DFT results

crystal & symmetry & case & functional & remark & ω_max(Γ) [cm-1] & experimental value \\
\hline
Li4RaSb2 & R-3m & +1% biaxial strain in the (0001) plane, other dimensions held & PET-MAD-S 1.6 (machine-learned potential) & without LO-TO splitting & 345 & - \\
VPdNi & P-6m2 & - & PET-OMat-S (machine-learned potential) & without LO-TO splitting & 253 & - \\
Ag2HgSiSSe3 & Cm & - & HSE06 & without LO-TO splitting & 488 & - \\
Cd3ZnSeTe3 & R3m & -1.5% (10-10) biaxial strain & SevenNet-0 (machine-learned potential) & without LO-TO splitting & 191 & - \\
KAg2SbCl6 & R-3 & - & PET-MAD-S 1.6 (machine-learned potential) & without LO-TO splitting & 243 & - \\
TlCdRhI6 & P312 & - & PET-MAD-S 1.6 (machine-learned potential) & without LO-TO splitting & 192 & - \\
CdGaSbTe & R3m & - & PBEsol & without LO-TO splitting & 206 & - \\
cinnabar CdTe & - & +2.4% (10-10) biaxial strain, out-of-plane dimension fixed & PET-MAD-S 1.6 (machine-learned potential) & without LO-TO splitting & 141 & unstrained CdTe (F-43m): highest zone-centre phonon 141 cm⁻¹ (Raman scattering) \\
Te & P3121 & +4.5% shear deformation between [0001] and [1-100] & optB88-vdW & without LO-TO splitting & 130 & unstrained Te (P3121): highest zone-centre phonon 141.2 cm⁻¹ (powder, Raman) \\
IrPtSn4 & P4/mmm & -0.8% (001) biaxial strain & PBEsol & without LO-TO splitting & 185 & - \\
RbMg4SbBi2 & P4/mmm & - & SevenNet-l3i5 (machine-learned potential) & without LO-TO splitting & 209 & - \\
CaAl3Au4 & P4/mmm & - & HSE06 & without LO-TO splitting & 263 & - \\
Sr2CuO2Cl & R-3m & - & PBEsol & without LO-TO splitting & 649 & - \\
ZrMoS3Te & P3m1 & - & rVV10 & without LO-TO splitting & 347 & - \\
Si2Ge3C & Imm2 & +0.5% (001) biaxial strain & GFN1-xTB (tight binding) & without LO-TO splitting & 493 & - \\
BaC2N2Se2 & C2/c & - & r2SCAN & without LO-TO splitting & 2089 & - \\
Cu2HgPbS4 & I-42m & at p = 2 GPa & SevenNet-0 (machine-learned potential) & without LO-TO splitting & 272 & - \\
HfGa5 & Cmmm & - & PET-MAD-S 1.6 (machine-learned potential) & without LO-TO splitting & 202 & - \\
Ag5Sn & P-62m & -1% (0001) biaxial strain & HSE06 & without LO-TO splitting & 152 & - \\
Ti5Pd & Cmmm & +1% uniaxial strain along [100] & PBEsol & without LO-TO splitting & 273 & - \\
BeCu2SiTe4 & I-4 & - & PET-OMat-S (machine-learned potential) & without LO-TO splitting & 433 & - \\
Zr3InN & Pm-3m & - & HISS & without LO-TO splitting & 489 & - \\
ScPS2Se2 & C2 & - & PBEsol & without LO-TO splitting & 553 & - \\
InGa5ScSb7 & R3m & - & PET-MAD-S 1.6 (machine-learned potential) & without LO-TO splitting & 246 & - \\